Simulation summary

## Ag1 C1 Cd2 Cl1 (No. 74), Cm-type ordering
DFT (PBE) results
theoretical band gap: 1.0 eV

## Cl3 Cu1 Li2 (No. 164), under 9 GPa
PW91 results
volume: 15 Å³ per atom

## Bi2 Fe1 Rb4 (No. 194)
DFT (PBE) results
a: 6.468 Å
unit-cell parameter c: 18.10 Å

## K2AuAs (Cmcm), -1% biaxial strain in the (001) plane
DFT (PBEsol) results
remark: without LO-TO splitting
maximum zone-center phonon frequency (no LO-TO splitting): 218 cm⁻¹

## La1 Li1 O6 Ti2 (No. 121), under 9 GPa
r2SCAN meta-GGA results
volume strain ε$_{V}$: -4.698 %

## CrMo3N2 (C2/m)
DFT-LDA results
enthalpy of formation: -0.6 eV per atom

## Al1 As1 P1 Sb1 (No. 156)
PET-OMAD-S (machine-learned potential) results
volume: 26 Å³ per atom

## ordered Ga$_{0.75}$Al$_{0.25}$P (No. 8)
DFT (PBEsol) results
volume: 20 Å³ per atom

## Au1 Fe1 Mn2 O4 (No. 47)
MACE-MPA-0 (machine-learned potential) results
G$_{VRH}$: 35.81 GPa
E$_{VRH}$: 99.06 GPa

## willemite-II Si$_{3}$N$_{4}$, strained +3.38% in shear between [001] and [110]
r2SCAN meta-GGA results
theoretical band gap: 4.4 eV
observed: unstrained Si3N4 (amorphous): band gap = 5.0 eV (298 K)

## B1 C3 Fe1 Sc3 (No. 8)
SevenNet-0 (machine-learned potential) results
enthalpy of formation: -0.6 eV per atom

## SnAl2SiO6 (P-6m2), at 3 GPa
revPBE results
volume: 12 Å³ per atom

## Au1 Cr1 Se2 (No. 164)
MACE-MPA-0 (machine-learned potential) results
single-crystal elastic constant C11: 103.4 GPa
single-crystal elastic constant C12: 84.78 GPa
single-crystal elastic constant C13: 80.15 GPa
single-crystal elastic constant C33: 110.0 GPa
single-crystal elastic constant C44: -23.80 GPa

## ordered Ge$_{0.125}$Si$_{0.875}$ (No. 38), biaxial ε$_{∥}$ = -1%, (100) plane
PET-MAD-S 1.6 (machine-learned potential) results
volume: 20 Å³ per atom

## FeB4 (Pnnm), +1.5% biaxial strain in the (010) plane
DFT (PBEsol) results
a: 4.536 Å
b-axis length: 5.235 Å
unit-cell parameter c: 3.037 Å
theoretical density: 4.564 g/cm3
average nearest-neighbor distance ⟨d$_{NN}$⟩: 1.760 Å
minimum distance from B to its nearest neighbors: 1.700 Å
observed: FeB4 (orthorhombic Pnnm): a = 4.579, b = 5.298, c = 2.999 Å (single crystal X-ray diffraction, on the paper's own axes)

## Co1 Mn1 O6 Ti2 (No. 146)
DFT (PBE) results
remark: doubtful: it includes the strain energy of another functional's geometry
enthalpy of formation: -2.2 eV per atom

## S1 Se1 Zr1, 2D slab
DFT (PBE) results
IP: 5.8 eV

## Br6 Cs2 Hg1 P1 (No. 123)
SevenNet-l3i5 (machine-learned potential) results
enthalpy of formation: -1.0 eV per atom

## F12 K2 Na1 V3 (No. 166)
r2SCAN meta-GGA results
theoretical band gap on the k-point mesh, which may exceed the true gap (0 if below 0.1 eV): 0.00 eV

## shandite Ni$_{3}$Sn$_{2}$S$_{2}$, (11$\bar{2}$0) in-plane biaxial strain of +3%, no out-of-plane cell relaxation
DFT (PBEsol) results
electronic density of states near the Fermi level (within about 0.2 eV): 0.544 states/eV per atom
total energy per atom referenced to zero strain: 16.23 meV per atom
avg. in-plane stress (+ = tension): 5.086 GPa

## Al1 Co1 Ru1 Ta1 (No. 99), biaxial ε$_{∥}$ = +1.5%, (001) plane
DFT (PBEsol) results
lowest zone-center optical phonon frequency (negative if imaginary): 134.8 cm⁻¹

## BTeCl, sheet
DFT (PBE) results
average nearest-neighbor distance ⟨d$_{NN}$⟩: 1.974 Å
thickness t measured between outermost atomic centres: 4.872 Å
a: 3.646 Å
b-axis length: 5.368 Å
average distance from the B site to the atoms in its nearest-neighbour shell: 1.813 Å

## ordered In$_{0.5}$Ga$_{0.5}$N (No. 160), biaxial ε$_{∥}$ = +2.25%, (0001) plane
GFN1-xTB (tight binding) results
total energy per atom referenced to zero strain: 7.385 meV per atom
avg. in-plane stress (+ = tension): 3.368 GPa

## lautite (CuAsS), biaxial ε$_{∥}$ = +2.25%, (001) plane
DFT (PBEsol) results
electronic density of states near the Fermi level (within about 0.4 eV): 0.125 states/eV per atom
total energy per atom referenced to zero strain: 5.205 meV per atom
avg. in-plane stress (+ = tension): 1.990 GPa

## Al1 N2 Y1 (No. 156)
revPBE results
average electron effective mass: 0.31 mₑ

## N2 Zn1 Zr1 (No. 46)
DFT (PBEsol) results
remark: doubtful
hole eff. mass (directional harmonic avg.): 0.774 mₑ

## ordered Cd$_{0.5}$Zn$_{0.5}$S (No. 156)
PBE+D3(BJ) results
hole eff. mass (directional harmonic avg.): 0.470 mₑ

## Al3AsSb2 (Imm2)
DFT (PBEsol) results
G$_{VRH}$: 31.88 GPa
E$_{VRH}$: 81.12 GPa
Poisson's ratio (Voigt–Reuss–Hill average): 0.272
empirically estimated Vickers hardness: 4.815 GPa
longitudinal wave velocity of the polycrystalline aggregate: 4.980 km s⁻¹

## tetragonal PbTiO$_{3}$
DFT (PBEsol) results
remark: without LO-TO splitting
maximum zone-center phonon frequency (no LO-TO splitting): 659 cm⁻¹
observed: highest zone-centre phonon = 794 cm⁻¹ (tetragonal, single crystal, A1(LO3) mode, Raman)

## Nb1 Y1 (No. 187)
DFT (PBEsol) results
a: 3.151 Å
unit-cell parameter c: 5.232 Å
theoretical density: 6.711 g/cm3
average nearest-neighbor distance ⟨d$_{NN}$⟩: 3.151 Å
shortest interatomic distance involving Nb: 3.151 Å

## Fe2 O6 Pb1 Ti1 (No. 146)
DFT (PBEsol) results
net spin moment: 0.0 μB/atom

## Cd1 Cu1 S2 (No. 12), in the CuZnS$_{2}$ lattice
WC results
electronic density of states near the Fermi level (within about 0.2 eV): 0.336 states/eV per atom
Fermi-surface average of v$_{F}$: 5.329 10⁵ m/s